1. Ga<sub>2</sub>AlAs<sub>3</sub> (P3m1, #156): r²SCAN+D3(BJ) enthalpy of formation -0.5 eV per atom
2. Ir<sub>2</sub>NiCuAl<sub>4</sub> (Cmmm, #65), ε_[010] = +2.4%, uniaxial: PET-OMat-S (machine-learned potential) volume 13 A^3/atom
3. PbCdTe<sub>2</sub> (R3m, #160): LDA volume 35 A^3/atom
4. ZrHf<sub>4</sub>N<sub>5</sub> (I4/m, #87): MACE-MPA-0 (machine-learned potential) Hill-averaged shear modulus G<sub>H</sub> 128.0 GPa, E<sub>Hill</sub> 332.4 GPa, C11 480.8 GPa, C12 184.9 GPa, C13 160.6 GPa, C33 503.4 GPa
5. LaLuAl<sub>2</sub>O<sub>6</sub> (P-3m1, #164): PBE (remark: doubtful) enthalpy of formation -3.1 eV per atom
6. Ag2GaVTe4 (I-4), +3% uniaxial strain along [001]: PBE total magnetic moment per atom 0.2 μB per atom
7. Pb<sub>5</sub>Si<sub>6</sub> (C2/c, #15), external pressure of 6 GPa: r2SCAN DOS near E<sub>F</sub> (about ±0.4 eV) 0.423 states/eV per atom
8. InAlO<sub>3</sub> (Cm, #8): MACE-MPA-0 (machine-learned potential) Hill-averaged shear modulus G<sub>H</sub> 39.10 GPa, E<sub>Hill</sub> 102.3 GPa, Poisson's ratio (Voigt–Reuss–Hill average) 0.308, longitudinal acoustic velocity (polycrystalline average) 5.133 km s⁻¹, S-wave velocity of the polycrystalline material 2.705 km s⁻¹, θ<sub>D</sub> from the mean sound velocity 395.6 K
9. La<sub>2</sub>ZnTiO<sub>6</sub> (lanthanum zinc titanate) (Fm-3m, #225): PBEsol volume 12 A^3/atom; vs experiment: La2ZnTiO6 (P21/c): volume 12.33 Å³/atom (diffraction)
10. Hf<sub>2</sub>TiNbO<sub>8</sub> (P1, #1): PBEsol computed band gap 0.0 eV
11. 4H-zinc sulfide, ε<sub>biax</sub> = +1.5% in the (0001) plane: Stillinger-Weber (force field) volume 20 A^3/atom; vs experiment: unstrained ZnS (4-layer polytype, P63mc): volume 19.81 Å³/atom (diffraction)
12. CuAl<sub>3</sub> (Pm-3m, #221): PET-OMAD-S (machine-learned potential) θ<sub>D</sub> from the mean sound velocity 391.8 K
13. ZrTiSi<sub>2</sub> (Pmc2<sub>1</sub>, #26), ε_[001] = +2%, uniaxial: PBEsol computed band gap 0.0 eV
14. GeSiO<sub>4</sub> (Imm2, #44): rigid-ion Morse (force field) volume 20 A^3/atom
15. Sr2SnTiO6 (I4/m), -0.5% biaxial strain in the (100) plane: PBEsol volume 12 A^3/atom
16. LaIr<sub>3</sub>Si<sub>2</sub> (P6/mmm, #191): PBE+rVV10L enthalpy of formation -0.9 eV per atom
17. In<sub>5</sub>GaSe<sub>6</sub>, two-dimensional structure: HSE06@PBE (remark: doubtful) valence band maximum below the vacuum level 6.4 eV
18. BiSbSe<sub>3</sub>, two-dimensional structure, strained +1.2% along both in-plane axes: PBE computed band gap 0.5 eV
19. B<sub>2</sub>NAs (P3m1, #156), external pressure of 2 GPa: r2SCAN DOS near E<sub>F</sub> (about ±0.4 eV) 0.149 states/eV per atom
20. GaInN2 (P4/nmm): PET-MAD-S 1.6 (machine-learned potential) volume 11 A^3/atom
21. Ni<sub>6</sub>GaAl (P4/mmm, #123), external pressure of 3 GPa: r2SCAN total magnetic moment per atom 0.2 μB per atom
22. ZnGeN<sub>2</sub> (zinc germanium nitride) (Ima2, #46): PET-OMat-S (machine-learned potential) (remark: without LO-TO splitting) highest phonon wavenumber at q = 0 (without LO–TO splitting) 826 1/cm; vs experiment: ZnGeN2 (Pna21): highest zone-centre phonon 785.9 cm⁻¹ (single crystal, polarized micro-Raman)
23. Li2Ag2Sn2Sb3As (Fmm2): PBE enthalpy of formation -0.2 eV per atom
24. Ag2As2S3Te3 (Cm): PBE volume 31 A^3/atom
25. PbZrO<sub>3</sub> (lead zirconate) (P4mm, #99), in the unit cell of PbTiO<sub>3</sub>: LDA CBM effective mass 0.27 m0
26. SnGe (I-4m2, #119), ε_[110] = +2%, uniaxial: LDA volume 23 A^3/atom
27. Si5C4Ge (Imm2): r2SCAN volume 12 A^3/atom
28. Au2O3Br (R-3m): PBEsol volumetric mass density 8.789 g cm⁻³, ⟨d<sub>NN</sub>⟩ 2.193 Å, unit-cell edge length a 6.700 Å, cell parameter along the c axis 15.21 Å, mean distance d<sub>avg</sub> of the 6 nearest atoms from the Br site 2.964 Å
29. CrN (I4/mmm), -1.2% biaxial strain in the (100) plane: MACE-MPA-0 (machine-learned potential) volume 9 A^3/atom; vs experiment: unstrained CrN (Fm-3m): volume 8.92 Å³/atom (diffraction)
30. Sr<sub>2</sub>TiPbO<sub>6</sub> (P4/mmm, #123), external pressure of 1.5 GPa: PBE unit-cell edge length a 4.114 Å, cell parameter along the c axis 8.177 Å, volumetric mass density 6.316 g cm⁻³, ⟨d<sub>NN</sub>⟩ 2.158 Å, distance from lead to the closest atom in its first coordination shell 2.057 Å, largest Pb–ligand distance in the first coordination shell 2.187 Å
31. In<sub>5</sub>Cl<sub>9</sub> (R-3c, #167), external pressure of 1.5 GPa: vdW-DF2 computed band gap 2.6 eV
32. ZrTaAlC (P6<sub>3</sub>mc, #186): PBEsol computed band gap 0.0 eV